DFT results

DFT-PBEsol run on trigonal Al2GaP3 in P3m1 finished: theoretical smallest direct gap = 2.025 eV
HSE06@PBE run on trigonal ZnBeSe2 in P3m1, shear strain of +4.5% between the [0001] and [11-20] directions finished: theoretical smallest direct gap = 3.096 eV
AM05 run on monoclinic ordered Ga0.75Al0.25N in Cm, +3% (100) biaxial strain finished: theoretical smallest direct gap = 1.838 eV [observed: Ga0.75Al0.25N (alloy, P63mc): band gap 3.95 eV (film, 106 nm, 300 K, spectroscopic ellipsometry)]
PBE+U run on rhombohedral ZnHfO3 in R32, ε_[0001] = +2.25%, uniaxial finished: theoretical smallest direct gap = 3.923 eV
DFT-PBEsol run on InBr3, sheet finished: theoretical smallest direct gap = 3.075 eV
GW (G0W0@PBE) run on tetragonal TiHfPb2O6 in P4mm finished: theoretical smallest direct gap = 3.260 eV
DFT-PBEsol run on cubic BaSeO4 in F-43m, at p = 2.5 GPa finished: theoretical smallest direct gap = 3.405 eV
DFT-PBEsol run on CdHfMoO6 in P312 finished: theoretical smallest direct gap = 2.340 eV
DFT-r2SCAN run on ordered AlSe0.75S0.25, sheet finished: theoretical smallest direct gap = 2.419 eV
DFT (LDA) run on monoclinic Al3ScO6 in Cm finished: theoretical smallest direct gap = 4.206 eV
DFT-r2SCAN run on Li2FeO3 in Cmc21, -1% biaxial strain in the (100) plane finished: theoretical smallest direct gap = 0.783 eV
PBE+D3(BJ) run on hexagonal ordered W0.5Mo0.5S2 in P-6m2, at p = 2 GPa finished: theoretical smallest direct gap = 1.593 eV [observed: W0.5Mo0.5S2 (alloy, P63/mmc) at ambient pressure: smallest direct gap 1.85 eV (photoluminescence)]
HSE06@PBE run on orthorhombic LiC in Immm, +1.2% (001) biaxial strain finished: theoretical smallest direct gap = 4.641 eV
PBE+D3(BJ) run on CdPtCl6 in R-3m finished: theoretical smallest direct gap = 1.790 eV
DFT (LDA) run on MgCd2ZnTe4 in Cm, +1.5% shear strain between [100] and [010] finished: theoretical smallest direct gap = 1.077 eV
DFT-HSE06 run on monoclinic TaY2AsO8 in Cm, -1% (100) biaxial strain finished: theoretical smallest direct gap = 4.881 eV